Ge₄Se₃Te [Pm, monoclinic], biaxial ε∥ = -2%, (001) plane by GW (G0W0 from PBE) → calculated smallest direct gap 0.954 eV
HfZrSi2O8 [I-4m2] by DFT-PBE → calculated smallest direct gap 5.005 eV
KScCd2F8 [Cm], -1.5% uniaxial strain along [010] by DFT-PBE → calculated smallest direct gap 3.722 eV
Zn2InSc3O8 [R-3m] by DFT-PBE → calculated smallest direct gap 2.995 eV
WMoS₄ [P-3m1, trigonal], lattice fixed to that of WMoSe₄ by GLLB-SC → calculated smallest direct gap 1.168 eV [measured: unstrained Mo0.5W0.5S2 (alloy, 2H, P63/mmc): smallest direct gap = 1.94 eV (80 K, reflectance spectroscopy)]
1T-hafnium(IV) sulfide [P-3m1, trigonal] by GW (G0W0 from PBE) → calculated smallest direct gap 2.670 eV
ZrGeSi₄N₈ [Pm, monoclinic], +1% [001] uniaxial strain by DFT (LDA) → calculated smallest direct gap 2.412 eV
Lu₂Ge₂O₅ [P-3m1, trigonal] by optB88-vdW → calculated smallest direct gap 1.012 eV
Li2TaNbO6 [Amm2] by GW (G0W0 from PBEsol) → calculated smallest direct gap 5.721 eV
Hf₂ZrTiO₈ [Cm, monoclinic] by hybrid DFT (HSE06) → calculated smallest direct gap 4.635 eV
Ge₃Si₃N₈ [R3, rhombohedral], +1.5% [0001] uniaxial strain by PBE0@PBE → calculated smallest direct gap 5.028 eV
Ge₂Si [P3m1, trigonal] by SCAN → calculated smallest direct gap 0.338 eV
CdZnSn₂O₆ [R3, rhombohedral] by HSE06@PBE → calculated smallest direct gap 2.981 eV
BiSbTe₃ [R3m, rhombohedral], +0.75% [11-20] uniaxial strain by GLLB-SC → calculated smallest direct gap 0.296 eV
CdMg3S2Se2 [Cmm2] by HSE06@PBE → calculated smallest direct gap 3.132 eV
hexagonal trilithium antimonide by PBEsol+D3 → calculated smallest direct gap 1.956 eV [measured: Li3Sb (Fm-3m): smallest direct gap = 3.1 eV (film, optical)]